Simulation summary

Formula	Symmetry	System	Method	Remark	Result	experiment
orthorhombic GaAlNAs	#31	-	MACE-MPA-0 (machine-learned potential)	-	Debye characteristic temperature from elastic data 352.7 K	-
2H-ScCuO₂	-	-2% [11̄00] uniaxial strain	DFT (r2SCAN)	-	average volume per atom 12.6 A^3/atom	unstrained ScCuO2 (P63/mmc): volume = 12.78 Å³/atom (11 K, diffraction)
rhombohedral VFeO₃	#161	-	DFT (LDA)	doubtful	DOS within ~0.4 eV of EF 0.774 states/eV per atom; spin polarization ratio near the Fermi energy -81.95 %; largest on-site spin moment 3.545 μ_B	-
monoclinic As₂Te₂Se	#11	-	DFT (LDA)	without LO-TO splitting	highest-frequency Γ mode without LO–TO splitting 221 cm^-1	-
orthorhombic Mn₃FeCo₂Ni₂	#21	-	PET-OMat-S (machine-learned potential)	-	transverse wave speed cT in a polycrystalline solid 3.460 km s⁻¹; Debye characteristic temperature from elastic data 513.8 K	-
orthorhombic BaAu₂AlGe	#22	-	hybrid DFT (HSE06)	-	calculated band gap Eg 0.00 eV	-
monoclinic SrAu₂Ga	#12	fixed SrCu₂Ga cell	hybrid DFT (HSE06)	-	frequency of the lowest Γ-point optical mode (negative values denote imaginary frequencies) 75.38 cm^-1	-
cubic Mn₃Pb	#225	fixed Mn₃Ge cell	DFT (r2SCAN)	-	average distance from each atom to its closest neighbor 2.558 Å; average Pb-site bond length (8 nearest neighbors) 2.558 Å	-
hexagonal NbW₃CN₃	#187	-	DFT (r2SCAN)	-	unit-cell parameter a 5.803 Å; unit-cell edge length c 2.846 Å; density ρ 13.97 g cm⁻³; average distance from each atom to its closest neighbor 2.194 Å	-
A15 trichromium silicide	-	-2% isotropic strain within the (111) plane	r2SCAN+rVV10	-	DOS within ~0.2 eV of EF 0.624 states/eV per atom; strain-induced change in total energy 15.73 meV per atom; average in-plane stress (tensile positive) -11.65 GPa	-
trigonal GaAlBAs₃	#156	ε_biax = +3% in the (0001) plane, all other strains zero	LC-ωPBE	-	calculated smallest valence-to-conduction band gap at the same k-point 5.405 eV	-
tetragonal AgHfPd₂	#123	-	hybrid DFT (HSE06)	-	average volume per atom 17.0 A^3/atom	-